{"compound": "KEuGeS4", "space_group": "P21", "method": "PBE", "remark": "without LO-TO splitting", "highest phonon wavenumber at q = 0 (without LO–TO splitting) [cm-1]": 388}
{"compound": "BiMnO3", "space_group": "C2/c", "method": "BLYP", "remark": "without LO-TO splitting", "highest phonon wavenumber at q = 0 (without LO–TO splitting) [cm-1]": 574, "observed": "highest zone-centre phonon 637 cm⁻¹ (at 300 K, by Raman spectroscopy, on a single crystal)"}
{"compound": "titanium aluminum carbide 312 MAX phase", "method": "B3LYP", "remark": "without LO-TO splitting", "highest phonon wavenumber at q = 0 (without LO–TO splitting) [cm-1]": 667, "observed": "highest zone-centre phonon 658 cm⁻¹ (Raman scattering)"}
{"compound": "rock-salt magnesium sulfide", "method": "OFR2", "remark": "without LO-TO splitting", "highest phonon wavenumber at q = 0 (without LO–TO splitting) [cm-1]": 249, "observed": "highest zone-centre phonon 240 cm⁻¹ (infrared spectroscopy)"}
{"compound": "zinc-blende aluminum phosphide", "space_group": "F-43m", "method": "OFR2", "remark": "without LO-TO splitting", "highest phonon wavenumber at q = 0 (without LO–TO splitting) [cm-1]": 435, "observed": "zone-centre TO phonon 54.6 meV (300 K)"}
{"compound": "corundum-type Mg4Ta2O9", "method": "SCAN", "remark": "without LO-TO splitting", "highest phonon wavenumber at q = 0 (without LO–TO splitting) [cm-1]": 829, "observed": "highest zone-centre phonon 823 cm⁻¹ (powder, 84 K, Raman scattering)"}
{"compound": "B1 sodium fluoride", "method": "optB88-vdW", "remark": "without LO-TO splitting", "highest phonon wavenumber at q = 0 (without LO–TO splitting) [cm-1]": 254, "observed": "highest zone-centre phonon 250.5 cm⁻¹"}
{"compound": "hexagonal barium manganite", "space_group": "P6_3mc", "method": "vdW-DF2", "remark": "without LO-TO splitting", "highest phonon wavenumber at q = 0 (without LO–TO splitting) [cm-1]": 615, "observed": "highest zone-centre phonon 660 cm⁻¹ (single crystal, 295 K, Raman)"}
{"compound": "cubic cesium silver bismuth bromide", "space_group": "Fm-3m", "method": "HSE06+D3", "remark": "without LO-TO splitting", "highest phonon wavenumber at q = 0 (without LO–TO splitting) [cm-1]": 187, "observed": "highest zone-centre phonon 175 cm⁻¹ (single crystal, Raman spectroscopy at 532 nm)"}
{"compound": "perovskite KMgF3", "space_group": "Pm-3m", "method": "optB86b-vdW", "remark": "without LO-TO splitting", "highest phonon wavenumber at q = 0 (without LO–TO splitting) [cm-1]": 463, "observed": "highest zone-centre phonon 456.7 cm⁻¹ (single crystal, infrared reflectivity at room temperature)"}
{"compound": "NiO", "space_group": "Fm-3m", "method": "PBEsol", "remark": "without LO-TO splitting", "highest phonon wavenumber at q = 0 (without LO–TO splitting) [cm-1]": 357, "observed": "highest zone-centre phonon 399 cm⁻¹ (at room temperature, by infrared reflectivity, on a single crystal)"}
{"compound": "monoclinic iron phosphorus trisulfide", "space_group": "C2/m", "method": "vdW-DF-cx", "remark": "without LO-TO splitting", "highest phonon wavenumber at q = 0 (without LO–TO splitting) [cm-1]": 508, "observed": "highest zone-centre phonon 579 cm⁻¹ (single crystal, 295 K, Raman)"}
{"compound": "xenotime terbium phosphate", "method": "r²SCAN+rVV10", "remark": "without LO-TO splitting", "highest phonon wavenumber at q = 0 (without LO–TO splitting) [cm-1]": 1061, "observed": "highest zone-centre phonon 1048 cm⁻¹ (295 K, micro-Raman)"}
{"compound": "tetragonal bismuth oxide bromide", "method": "RPBE", "remark": "it relaxed far from the starting structure; without LO-TO splitting", "highest phonon wavenumber at q = 0 (without LO–TO splitting) [cm-1]": 460}
{"compound": "wurtzite cadmium sulphide", "space_group": "P6_3mc", "method": "RPBE", "remark": "without LO-TO splitting", "highest phonon wavenumber at q = 0 (without LO–TO splitting) [cm-1]": 268, "observed": "CdS (F-43m): highest zone-centre phonon 246 cm⁻¹ (film, 4.1 nm, 100 K, in situ resonant Raman)"}
{"compound": "LiTi2O4 spinel", "method": "BLYP", "remark": "without LO-TO splitting", "highest phonon wavenumber at q = 0 (without LO–TO splitting) [cm-1]": 608, "observed": "LiTi2O4 (Fd-3m): highest zone-centre phonon 625.4 cm⁻¹ (film, 294 K, polarised Raman scattering)"}
{"compound": "wurtzite gallium nitride", "space_group": "P6_3mc", "method": "r²SCAN+D4", "remark": "without LO-TO splitting", "highest phonon wavenumber at q = 0 (without LO–TO splitting) [cm-1]": 706, "observed": "highest zone-centre phonon 692 cm⁻¹ (300 K, inelastic x-ray scattering)"}
{"compound": "rutile-type zinc fluoride", "method": "PET-MAD, harmonic, on a structure that the potential relaxed and DFT didn't", "remark": "without LO-TO splitting", "highest phonon wavenumber at q = 0 (without LO–TO splitting) [cm-1]": 522, "observed": "highest zone-centre phonon 522 cm⁻¹ (polarized Raman scattering at room temperature)"}
{"compound": "Ta2AlC MAX phase", "method": "HSEsol", "remark": "without LO-TO splitting", "highest phonon wavenumber at q = 0 (without LO–TO splitting) [cm-1]": 705}
{"compound": "cadmium silicon phosphide chalcopyrite", "method": "BEEF-vdW", "remark": "without LO-TO splitting", "highest phonon wavenumber at q = 0 (without LO–TO splitting) [cm-1]": 461}
{"compound": "ZnWO4", "space_group": "P2/c", "method": "PET-MAD, harmonic, on a structure that the potential relaxed and DFT didn't", "remark": "without LO-TO splitting", "highest phonon wavenumber at q = 0 (without LO–TO splitting) [cm-1]": 870, "observed": "highest zone-centre phonon 906.9 cm⁻¹ (Raman scattering)"}
{"compound": "inverse spinel nickel ferrite", "space_group": "Imma", "method": "LDA", "remark": "without LO-TO splitting", "highest phonon wavenumber at q = 0 (without LO–TO splitting) [cm-1]": 652, "observed": "NiFe2O4 (inverse spinel, Fd-3m): highest zone-centre phonon 704 cm⁻¹ (single crystal, 300 K, polarized Raman spectroscopy)"}
{"compound": "palmierite-type barium orthovanadate", "method": "PBE+U", "remark": "without LO-TO splitting", "highest phonon wavenumber at q = 0 (without LO–TO splitting) [cm-1]": 840}
{"compound": "rock-salt rubidium bromide", "space_group": "Fm-3m", "method": "PBE+D3", "remark": "without LO-TO splitting", "highest phonon wavenumber at q = 0 (without LO–TO splitting) [cm-1]": 88, "observed": "RbBr (Fm-3m): highest zone-centre phonon 88 cm⁻¹ (film, far-infrared transmission)"}